DFT results

At the PBEsol level, SrCaNI (space group P-3m1) ((0001) biaxial strain, ε = -0.5%) shows a computed smallest direct gap of 2.012 eV. According to r2SCAN+SOC, NaCaLaBr6 (space group P3) (-1.5% biaxial strain in the (11-20) plane) has a computed smallest direct gap of 3.470 eV. At the HSE06 level, Ga3AlPN3 (space group Pm) (+1.6% uniaxial strain along [100]) shows a computed smallest direct gap of 0.636 eV, an energy relative to the unstrained cell of 3.056 meV/atom and a uniaxial stress, positive in tension of 4.691 GPa. At the HSE06 level, LiO (space group P-6m2) (+3% shear deformation between [0001] and [11-20]) shows a computed smallest direct gap of 4.662 eV, an energy relative to the unstrained cell of 0.240 meV/atom and a shear stress of 0.280 GPa. In the lab, unstrained LiO (P63/mmc) shows an optical gap of 3.0 eV (powder, 295 K, UV/Vis diffuse reflectance). According to HSE06, Sc2GaN3 (space group P-3m1) (+1% biaxial strain in the (0001) plane) has a computed smallest direct gap of 3.238 eV. At the TPSSh level, YHf2NbO8 (space group I-4) (in the ScHf2NbO8 lattice) shows a computed smallest direct gap of 4.656 eV. According to DD-RSH-CAM, Mg2HgZn5Se8 (space group P3m1) has a computed smallest direct gap of 2.039 eV. According to DD-RSH-CAM, BeCd4Se3Te2 (space group Imm2) has a computed smallest direct gap of 1.704 eV. At the LDA level, beta-Ge3N4 shows a computed smallest direct gap of 2.214 eV. At the HSE06 level, AlBN2 (space group Pmc21) (at 4 GPa) shows a computed smallest direct gap of 6.170 eV. According to HSE06, NaLiAl2Te4 (space group I-4) has a computed smallest direct gap of 3.263 eV. At the HSE06 level, Ti2N2S (space group P-3m1) (remark: doubtful) shows a computed smallest direct gap of 1.373 eV.